First-principles data

crystal & space group & case & measured & theory & remark & result \\
\hline
lanthanum copper oxytelluride (LaCuOTe) & P4/nmm & applied [110]–[001] shear of +2.25% & - & DFT-PBE & - & hole conductivity effective mass (directional harmonic mean) 0.456 m₀; ΔE vs. the undeformed cell -0.032 meV per atom; stress in shear 0.160 GPa \\
Ga$_{2}$Pt & P4/mmm & - & Ga2Pt (Fm-3m): volume 17.21 Å³/atom (diffraction) & PET-MAD-S 1.6 (machine-learned potential) & - & V/N 16.8 A^3/atom \\
Sr2LaTaAs4 & C2/m & +1% uniaxial strain along [010] & - & DFT-PBE & - & a 14.43 Å; lattice constant b 4.162 Å; c 7.248 Å; theoretical density 6.160 g/cm^3; average nearest-neighbor distance ⟨d$_{NN}$⟩ 2.839 Å; shortest Sr–neighbor distance in the first coordination shell 3.095 Å \\
AlAsInSb & R3m & -2.4% equibiaxial strain in (0001) & - & DFT-PBE & - & lowest ω$_{opt}$(Γ) (< 0 if imaginary) 45.53 cm^-1 \\
normal spinel Mg2SnO4 & Fd-3m & - & - & rigid-ion Morse (force field) & without LO-TO splitting & highest-frequency Γ mode without LO–TO splitting 829 cm^-1 \\
Ga$_{4}$S$_{2}$SeTe & P3m1 & - & - & GW (G₀W₀@PBE) & - & calculated electronic band gap 1.33 eV \\
SnReS$_{2}$Se$_{2}$ & No. 156 & - & - & rev-vdW-DF2 & - & theoretical density 6.699 g/cm^3; average nearest-neighbor distance ⟨d$_{NN}$⟩ 2.541 Å; a 3.617 Å; c 11.53 Å; ⟨d⟩ from the Re site to its 6 NNs 2.497 Å \\
Cs$_{2}$O$_{4}$SiSn & P$\bar{3}$m1 & same cell size and shape as Cs$_{2}$PbSiO$_{4}$ & - & PW91 & - & calculated electronic band gap 0.00 eV \\